First-principles data

V3Ni3As2 (space group C2) | GGA-PBE | lattice constant a 13.06 Å | lattice constant b 4.882 Å | lattice constant c 9.187 Å | β of the conventional cell 134.3 °
Mo2Ni3Si (space group P63/mmc) | GGA-PBE | lattice constant a 4.744 Å | lattice constant c 7.529 Å [experiment: a = 4.745, c = 7.578 Å]